{"formula": "SrOsSi", "sg": "P4/nmm, #129", "xc": "optB86b-vdW", "volume per atom [Å³ per atom]": 22.6}
{"formula": "Sr2Sn", "sg": "Pnma, #62", "lab value": "volume = 37.94 Å³/atom (diffraction)", "xc": "HSE06", "volume per atom [Å³ per atom]": 38.4}